First-principles data

We ran PBEsol on CuPt-type AlInP₂ and found that its E_f is -0.4 eV atom⁻¹.
When ScYSi₂O₇ (#15) (C2-ordered, unlike-pair fraction 33%) is calculated with PBEsol (remark: doubtful), the hole effective mass m_h* harmonically averaged over directions is 2.905 m_0.
We ran r2SCAN on SnGeO₄ (#82) and found that its electron band mass is 0.49 m_0.
When YSi₂ (#191) is calculated with PBE, the V/N is 19 Å3/atom. In experiments on it, the volume is 17.53 Å³/atom (diffraction).
When NbSnTe₄ (#187) (pressurized to 4 GPa) is calculated with rev-vdW-DF2, the V/N is 26 Å3/atom.
When AuCa₆SiN₂ (#225) is calculated with r2SCAN, the density of states within about 0.2 eV of the Fermi energy is 0.575 states/eV per atom, the Voigt–Reuss–Hill shear modulus is 39.19 GPa, the Hill Young's modulus E_H is 96.76 GPa, the C11 is 112.8 GPa, the C12 is 34.70 GPa and the C44 is 39.29 GPa.
When Al₅GaN₆ (#156) is calculated with PBE, the calculated E_g (direct) is 3.479 eV.
When NbVSr₂O₆ (#123) (ε_biax = -2.25% in the (001) plane, all other strains zero) is calculated with PBE, the nearest-neighbor distance averaged over all atoms is 2.110 Å, the shortest V–X distance (X in the first shell) is 1.931 Å and the first-shell V bond distance (max.) is 1.992 Å.
When Zr₃HfSe₈ (#215) is calculated with r2SCAN, the V/N is 24 Å3/atom.
We ran PBE+D3(BJ) on CsHgSb (P63/mmc) (remark: without LO-TO splitting) and found that its highest optical phonon frequency at Γ is 146 cm⁻¹.
When Al₂PSb (#160) ((0001)-plane biaxial strain: -1.6%) is calculated with PBE (remark: without LO-TO splitting), the highest optical phonon frequency at Γ is 409 cm⁻¹.
We ran MACE-MPA-0 (machine-learned potential) on Bi₂Ni (#157) and found that its lowest optical phonon frequency at Γ (imaginary shown as negative) is 41.03 cm⁻¹.
We ran PBE0@PBE on a 2D form of InSe and found that its calculated E_g (direct) is 3.149 eV.
We ran PBE+D3(BJ) on PtTaSe₄ (#10) (pressurized to 6 GPa) and found that its V/N is 20 Å3/atom.
When K3Sb (P63/mmc) (at 2 GPa) is calculated with r2SCAN (remark: doubtful), the hole effective mass m_h* harmonically averaged over directions is 1.399 m_0.
We ran PBE on Zn₃HgS₃Se (#156) and found that its incompressibility is 60 GPa.